Simulation summary

PBE run on trigonal Li5C3S2 [P-3m1, No. 164] finished: magnetization M = 0.00 Bohr magnetons per atom
HSE06 run on Li4H(NH2)3 [P1] finished: calculated Eg (direct) = 5.48 eV, crystallographic density Dx = 1.08 g/cc, energy relative to competing phases = 16 meV per atom
r2SCAN run on tetragonal AuPtTi2 [I4/mmm, No. 139] finished: heat of formation = -0.67 eV/atom
r2SCAN run on cubic AlAuAc2 [Fm-3m, No. 225] finished: crystallographic density Dx = 9.08 g/cc, energy relative to competing phases = 129 meV per atom, cohesive energy (E_coh) = 4.02 eV/atom, density of states at the Fermi level = 0.52 per eV per atom
HSE06 run on tetragonal BeCu2S2 [P-4m2, No. 115] finished: magnetization M = 0.00 Bohr magnetons per atom
r2SCAN+D4 run on triclinic Hg9O6Br2 [P-1, No. 2] finished: calculated Eg = 1.34 eV
HSEsol run on tetragonal GaBeBS4 [I-4, No. 82] finished: calculated Eg = 3.15 eV
PBEsol+DMFT at 600 K run on spinel Co2SiO4, double counting: following, kelvin: 600 finished: percentage of magnetic-ion-derived states at the poorer edge of the DMFT gap Eg, reported as 0 if Eg is zero or set by a wide band = 93 %, average long-lived magnetic moment of the Co atoms from DMFT = 2.9 μ_B
r2SCAN run on tetragonal Nb2Si(101) surface [I4/mcm, No. 140] finished: vacuum work function = 3.84 eV
r2SCAN run on orthorhombic Mn2YSrO6 [Pmc2_1, No. 26] finished: crystallographic density Dx = 5.73 g/cc, energy relative to competing phases = 5 meV per atom, cohesive energy (E_coh) = 5.77 eV/atom, density of states at the Fermi level = 0.15 per eV per atom
the RPA on formation and cohesion (on PBE's orbitals) run on B2 RuZr finished: RPA formation energy = -0.67 eV/atom, RPA cohesive energy = 6.87 eV/atom [experiment: formation enthalpy -137 kJ/mol (calorimetry)]
r2SCAN run on tetragonal MnCaO4 [I4_1/amd, No. 141] finished: volume per atom = 13.5 Å³ per atom
r2SCAN+rVV10 run on rhombohedral PdCdCl6 [R3, No. 146], anion: Cl finished: reaction energy for hydrolysis to HCl = 0.75 eV per H₂O
DD-r2SCANH with spin-orbit coupling run on Cs2ThCl6 [P-3m1] finished: bandgap difference (lowest direct − fundamental, DD-r2SCANH) = 0.00 eV
HSE06 run on Cd3TeSe2I4 [Pm] finished: heat of formation = -0.57 eV/atom
PBE run on tetragonal LaCa4SbAs2 [I4/mcm, No. 140] finished: heat of formation = -1.04 eV/atom
HSE06 run on SrHgF3 [P-3m1] finished: calculated Eg = 2.56 eV
r2SCAN+rVV10 run on rhombohedral Zn2Cd2RbSb3 [R-3m, No. 166] finished: heat of formation = -0.21 eV/atom
HSE06 run on triclinic AgMg2LiC6 [P1, No. 1] finished: calculated Eg (direct) = 3.51 eV
PBEsol+DMFT at 600 K run on monoclinic CoCaSi2O6 [C2/c, No. 15], double counting: following, kelvin: 600 finished: percentage of magnetic-ion-derived states at the poorer edge of the DMFT gap Eg, reported as 0 if Eg is zero or set by a wide band = 80 %, average long-lived magnetic moment of the Co atoms from DMFT = 2.9 μ_B
r2SCAN run on monoclinic Al2Sb4O13 [C2/m, No. 12] finished: magnetization M = 0.00 Bohr magnetons per atom
r2SCAN+U run on cubic FeKO3 [Fd-3m, No. 227] finished: crystallographic density Dx = 3.81 g/cc, energy relative to competing phases = 261 meV per atom
r2SCAN run on hexagonal Al3Rh2Gd [P6/mmm, No. 191] finished: largest local moment = 7.22 μ_B, saturation magnetisation μ_0M_s = 0.89 T, absolute spin polarisation at the Fermi level = 17 %, ferromagnetic stabilization energy relative to the lowest competing magnetic order = 22 meV per magnetic atom
r2SCAN run on trigonal Be2CaSb2 [P-3m1, No. 164] finished: volume per atom = 22.2 Å³ per atom